Simulation summary

CuF3 in C2/m, biaxially strained by -2.4% in the (001) plane, cell otherwise fixed
functional: mTASK
maximum site-projected spin moment: 1.115 Bohr magnetons

Ga3PAs2 in Pmm2
functional: GFN1-xTB (tight binding)
mean atomic volume: 23.5 Å³/atom

AgAlSnSe4 in I-4
functional: DFT (LDA)
mean atomic volume: 25.3 Å³/atom

Mg4NiCu in I422
functional: DFT (PBEsol)
remark: doubtful
density of states within about 0.2 eV of the Fermi energy: 0.507 states/eV per atom

Mn3Ge in Fm-3m
functional: DFT (PBEsol)
remark: doubtful
density of states within about 0.2 eV of the Fermi energy: 0.740 states/eV per atom
average Fermi velocity: 1.918 10⁵ m/s
spin polarization P close to the Fermi level: 85.98 %
maximum site-projected spin moment: 2.557 Bohr magnetons
measured: Mn3Ge (P63/mmc): ordered moment 2.2 μB (for Mn, give or take 0.1, at 10 K, by polarised neutron diffraction, on a single crystal)

Cd4Cu in I4/mmm
functional: DFT (r2SCAN)
density of states within about 0.2 eV of the Fermi energy: 0.330 states/eV per atom

LaIrGe in P63/mmc
functional: DFT (LDA)
density of states within about 0.2 eV of the Fermi energy: 0.797 states/eV per atom

TaNbCSe2 in C2/m
functional: rVV10
density of states within about 0.2 eV of the Fermi energy: 0.198 states/eV per atom

SrPtH2 in R-3m
functional: SCAN+rVV10
heat of formation: -0.69 eV/atom

Ni5Cd in P4/mmm
functional: DFT (r2SCAN)
density of states within about 0.2 eV of the Fermi energy: 1.112 states/eV per atom
spin polarization P close to the Fermi level: -72.78 %
maximum site-projected spin moment: 0.830 Bohr magnetons

ordered Cd0.2Zn0.8S0.4Se0.6 in R3m
functional: DFT (r2SCAN)
remark: without LO-TO splitting
highest optical phonon frequency at Γ: 333 cm⁻¹

Ca3Mg3Ga2 in P-62m
functional: r2SCAN+D3(BJ)
computed band gap: 0.00 eV